[GGA-PBEsol] Ni3Se (Cmcm) (remark: doubtful): lattice constant b = 5.686 Å
[r²SCAN] AuIn4PdSr2 (Amm2): lattice constant b = 4.589 Å, density = 7.711 g/cm³, mean distance to the nearest neighbour = 2.901 Å
[GGA-PBEsol] CoRh2Y2 (Immm), under 15 GPa pressure (remark: doubtful): lattice constant b = 5.357 Å, lattice constant c = 7.916 Å
[r²SCAN] cesium tetrafluoroantimonate (C2): lattice constant b = 4.954 Å, lattice constant c = 6.852 Å, density = 4.222 g/cm³, mean distance to the nearest neighbour = 2.162 Å, β of the conventional cell = 106.2 °
[r²SCAN+D3(BJ)] C14H14N4O6 (P-1): lattice constant b = 7.404 Å, lattice constant c = 12.35 Å, density = 1.685 g/cm³, mean distance to the nearest neighbour = 1.135 Å, shortest distance from O to its first shell of neighbours = 1.239 Å, longest distance from O to its first shell of neighbours = 1.269 Å [measured: a = 3.671, b = 7.603, c = 12.478 Å (single crystal, 100 K, single-crystal X-ray diffraction, on the paper's own axes)]
[r²SCAN] Al4NiPt2Rh (Imm2), under uniaxial strain of -0.8% in the [010] direction: lattice constant b = 5.916 Å, density = 10.16 g/cm³, mean distance to the nearest neighbour = 2.567 Å, shortest distance from Al to its first shell of neighbours = 2.533 Å, longest distance from Al to its first shell of neighbours = 3.149 Å, mean transverse strain = 0.375 %
[r²SCAN+D3(BJ)] C12H4N4S3 (Pna21): lattice constant b = 18.86 Å, lattice constant c = 8.303 Å, density = 1.777 g/cm³, mean distance to the nearest neighbour = 1.303 Å, shortest distance from S to its first shell of neighbours = 1.610 Å, longest distance from S to its first shell of neighbours = 1.726 Å [measured: a = 7.227, b = 18.902, c = 8.36 Å (173 K, diffraction, on the paper's own axes)]
[HSE06+D3] elemental nitrogen (C2/m), under 1 GPa pressure: lattice constant b = 4.714 Å, lattice constant c = 3.470 Å, density = 1.272 g/cm³, mean distance to the nearest neighbour = 1.102 Å, shortest distance from N to its first shell of neighbours = 1.102 Å, longest distance from N to its first shell of neighbours = 1.102 Å [measured: N2 (solid) at ambient pressure: density 1 g/cm³ (25 K, solid nitrogen, rounded value)]